Simulation summary

orthorhombic Sc₂ZrAs₂Se₂ [Pmmm, #47], (001) in-plane biaxial strain of +1% by LDA -> lattice constant a 5.334 Å, lattice constant b 5.347 Å, lattice constant c 5.295 Å, density 5.377 g/cm³, mean distance to the nearest neighbour 2.650 Å, shortest distance from Sc to its first shell of neighbours 2.647 Å
rhombohedral Ti₄NbN₅ [R-3m, #166], +0.8% strain applied along the [0001] axis by PBEsol -> lattice constant a 2.982 Å, lattice constant c 37.27 Å, density 6.152 g/cm³, mean distance to the nearest neighbour 2.112 Å, shortest distance from Nb to its first shell of neighbours 2.194 Å, longest distance from Nb to its first shell of neighbours 2.194 Å
BaPd2P2 [P4/mmm] by PBE -> lattice constant a 4.301 Å, lattice constant c 5.688 Å, density 6.503 g/cm³, mean distance to the nearest neighbour 2.635 Å, shortest distance from P to its first shell of neighbours 2.397 Å, longest distance from P to its first shell of neighbours 2.462 Å; vs experimental value: a = 4.256, c = 5.647 Å (CeMg2Si2 type, powder)
trigonal HfSnO₄ [P-3m1, #164], (0001) in-plane biaxial strain of +2% by PBE+D3(BJ) -> lattice constant a 3.289 Å, lattice constant c 9.078 Å, density 7.052 g/cm³, mean distance to the nearest neighbour 2.128 Å, shortest distance from Sn to its first shell of neighbours 2.138 Å, longest distance from Sn to its first shell of neighbours 2.138 Å
TaNbW2C4 [P2/m], +1% biaxial strain in the (100) plane by r²SCAN -> lattice constant a 5.371 Å, lattice constant b 3.159 Å, lattice constant c 5.468 Å, density 13.12 g/cm³, mean distance to the nearest neighbour 2.208 Å, shortest distance from W to its first shell of neighbours 2.197 Å
hexagonal MoN [P6₃/mmc, #194] by PBEsol -> lattice constant a 2.832 Å, lattice constant c 11.30 Å, density 9.306 g/cm³, mean distance to the nearest neighbour 2.146 Å, shortest distance from N to its first shell of neighbours 2.131 Å, longest distance from N to its first shell of neighbours 2.190 Å; vs experimental value: MoN (hexagonal): density 9.2 g/cm³ (298 K)
rhombohedral VGe₂Bi [R3m, #160] by rev-vdW-DF2 -> lattice constant a 3.545 Å, lattice constant c 23.85 Å, density 7.777 g/cm³, mean distance to the nearest neighbour 2.634 Å
orthorhombic Fe₃Ni₅ [Pmm2, #25], (001) in-plane biaxial strain of -1% by PBE -> lattice constant a 2.483 Å, lattice constant b 6.982 Å, lattice constant c 5.114 Å, density 8.634 g/cm³, mean distance to the nearest neighbour 2.474 Å, shortest distance from Ni to its first shell of neighbours 2.461 Å
trigonal Zr₂Si₃C₃Sn₂ [P3m1, #156], 2 GPa by r²SCAN -> lattice constant a 3.183 Å, lattice constant c 18.55 Å, density 5.513 g/cm³, mean distance to the nearest neighbour 2.130 Å, shortest distance from Si to its first shell of neighbours 1.810 Å, longest distance from Si to its first shell of neighbours 1.946 Å
rhombohedral ordered Hf₀.₇₅Ti₀.₂₅W₂ [R3m, #160], +0.8% strain applied along the [0001] axis by PBE -> lattice constant a 5.350 Å, lattice constant c 26.49 Å, density 15.59 g/cm³, mean distance to the nearest neighbour 2.831 Å, shortest distance from W to its first shell of neighbours 2.672 Å, longest distance from W to its first shell of neighbours 2.704 Å
tetragonal Sr₂TiZrO₆ [P4/mmm, #123], 4.5 GPa by PBEsol -> lattice constant a 4.002 Å, lattice constant c 7.937 Å, density 5.360 g/cm³, mean distance to the nearest neighbour 2.118 Å, mean distance from the Sr site to its 12 nearest neighbours 2.823 Å
GaNbCGe [P3m1], at 1.5 GPa by PBEsol (remark: doubtful) -> lattice constant a 3.162 Å, lattice constant c 14.72 Å
1T-HfS2 [P-3m1], +2% biaxial strain in the (0001) plane by PBE+D3(BJ) -> lattice constant a 3.670 Å, lattice constant c 5.709 Å, density 6.049 g/cm³, mean distance to the nearest neighbour 2.551 Å, shortest distance from S to its first shell of neighbours 2.551 Å, longest distance from S to its first shell of neighbours 2.551 Å; vs experimental value: unstrained HfS2 (P-3m1): a = 3.629 Å (single crystal, 290 K, single-crystal X-ray diffraction); unstrained HfS2 (hexagonal, P-3m1): density 6 g/cm³
orthorhombic Ga₂AlSb₃ [Imm2, #44] by PBEsol -> lattice constant a 4.342 Å, lattice constant b 13.01 Å, lattice constant c 6.122 Å, density 5.106 g/cm³, mean distance to the nearest neighbour 2.650 Å
macedonite (PbTiO₃) by PBEsol -> lattice constant a 3.875 Å, lattice constant c 4.191 Å, density 7.996 g/cm³, mean distance to the nearest neighbour 1.999 Å, shortest distance from Pb to another atom 2.509 Å; vs experimental value: a = 3.89, c = 4.13 Å (tetragonal perovskite, 300 K, diffraction), density 7.94 g/cm³
orthorhombic MnZnTiO₄ [Imma, #74], -0.75% strain applied along the [001] axis by PBE -> lattice constant a 6.013 Å, lattice constant b 6.036 Å, lattice constant c 8.753 Å, density 4.854 g/cm³, mean distance to the nearest neighbour 2.010 Å, shortest distance from O to its first shell of neighbours 1.984 Å
rhombohedral HfWC₂ [R-3m, #166], +1% strain applied along the [1-100] axis by PBE -> lattice constant a 3.197 Å, lattice constant c 15.56 Å, density 14.06 g/cm³, mean distance to the nearest neighbour 2.229 Å, shortest distance from C to its first shell of neighbours 2.210 Å, longest distance from C to its first shell of neighbours 2.295 Å
trigonal NiAl₂ [P-3m1, #164] by PBEsol -> lattice constant a 2.783 Å, lattice constant c 6.055 Å, density 4.606 g/cm³, mean distance to the nearest neighbour 2.457 Å
tetragonal SrZrO₃ [I4/mcm, #140], +0.8% strain applied along the [001] axis by PBE -> lattice constant a 5.802 Å, lattice constant c 8.470 Å, density 5.284 g/cm³, mean distance to the nearest neighbour 2.215 Å, shortest distance from Sr to its first shell of neighbours 2.640 Å, longest distance from Sr to its first shell of neighbours 2.901 Å; vs experimental value: unstrained SrZrO3 (tetragonal perovskite, I4/mcm): density 5.3 g/cm³ (1173 K, theoretical density); unstrained SrZrO3 (tetragonal, I4/mcm): a = 5.85, c = 8.295 Å (high-temperature form, above 900 C)
monoclinic Cd₃SSe₂ [Cm, #8], -1.5% strain applied along the [001] axis by r²SCAN -> lattice constant a 22.37 Å, lattice constant b 4.304 Å, lattice constant c 6.879 Å, density 5.289 g/cm³, mean distance to the nearest neighbour 2.590 Å, shortest distance from Se to its first shell of neighbours 2.634 Å
InBa2NbO6 [P4/mmm], at 4.5 GPa by r²SCAN -> lattice constant a 4.109 Å, lattice constant c 8.335 Å, density 6.826 g/cm³, mean distance to the nearest neighbour 2.167 Å, shortest distance from Ba to its first shell of neighbours 2.822 Å, longest distance from Ba to its first shell of neighbours 3.034 Å
orthorhombic Ni₂AlAs [Pmc2₁, #26] by PBE -> lattice constant a 3.594 Å, lattice constant b 5.679 Å, lattice constant c 5.318 Å, density 6.709 g/cm³, mean distance to the nearest neighbour 2.365 Å, shortest distance from Al to its first shell of neighbours 2.401 Å
orthorhombic Ni₁₀Zn₃Si₃ [Amm2, #38] by PBEsol -> lattice constant a 7.365 Å, lattice constant b 6.361 Å, lattice constant c 7.463 Å, density 8.239 g/cm³, mean distance to the nearest neighbour 2.348 Å, shortest distance from Ni to its first shell of neighbours 2.279 Å
Zn2SeS [P63mc] by PBEsol -> lattice constant a 3.884 Å, lattice constant c 12.73 Å, density 4.826 g/cm³, mean distance to the nearest neighbour 2.352 Å